First-principles data

HSE06 predicts that TlMnSbI6 [P312] has a calculated direct gap Eg^dir of 2.69 eV and a calculated Eg (with SOC) of 2.29 eV.
r2SCAN+U predicts that Ba7CuFe6F34 [C2/m] has a calculated direct gap Eg^dir of 3.19 eV.
HSE06 gives Cu3CrO6 [R-3] a calculated direct gap Eg^dir of 0.79 eV.
HSE06 gives Br₆CdInPu [P3̄1c, trigonal] a calculated direct gap Eg^dir of 2.67 eV.
HSE06 gives C₁₂H₁₂AgN₃O₅ [P1̄, triclinic] a calculated direct gap Eg^dir of 3.46 eV and a calculated Eg (with SOC) of 3.40 eV.
In the lab, Cu2SiS3 (Cc) shows a band gap of 2.56 eV (powder). HSE06 gives monoclinic Cu2SiS3 [Cc] a calculated direct gap Eg^dir of 2.46 eV and a calculated Eg (with SOC) of 2.45 eV.
HSE06 predicts that C14H8N2O6U [P-1] has a calculated direct gap Eg^dir of 2.79 eV, a calculated Eg (with SOC) of 2.66 eV and a calculated minimum direct band gap with spin-orbit coupling of 2.78 eV.
r2SCAN+rVV10 predicts that C₂H₆NI₂ [P1̄, triclinic] has a calculated direct gap Eg^dir of 2.01 eV and a calculated Eg (with SOC) of 1.78 eV.
HSE06 gives Ba₃MgN₆Re₂ [P3̄m1, trigonal] a calculated direct gap Eg^dir of 2.12 eV, a calculated Eg (with SOC) of 2.02 eV and a calculated minimum direct band gap with spin-orbit coupling of 2.06 eV.
HSE06 gives NaNiSe₃U [Cmcm, orthorhombic] a calculated direct gap Eg^dir of 1.34 eV.
HSE06 predicts that Mg4SnGe [P4/mmm] has a calculated direct gap Eg^dir of 0.29 eV, a calculated Eg (with SOC) of 0.17 eV and a calculated minimum direct band gap with spin-orbit coupling of 0.17 eV.
HSE06 predicts that BaCu₂P₂S₆ [P1̄, triclinic] has a calculated direct gap Eg^dir of 3.07 eV and a calculated Eg (with SOC) of 2.95 eV.
HSE06 predicts that C10H11Br3N4NiO [P-1] has a calculated direct gap Eg^dir of 3.72 eV.
HSE06 gives O₂Rb₂Se₂U [C2/m, monoclinic] a calculated direct gap Eg^dir of 2.36 eV, a calculated Eg (with SOC) of 1.97 eV and a calculated minimum direct band gap with spin-orbit coupling of 2.01 eV.
HSE06 predicts that In₂Mn₃O₁₄Sb₃ [C2/m, monoclinic] has a calculated direct gap Eg^dir of 2.13 eV and a calculated Eg (with SOC) of 2.13 eV.
HSE06 gives Ba3SnP4 [Pnma] a calculated direct gap Eg^dir of 1.20 eV, a calculated Eg (with SOC) of 1.09 eV and a calculated minimum direct band gap with spin-orbit coupling of 1.20 eV.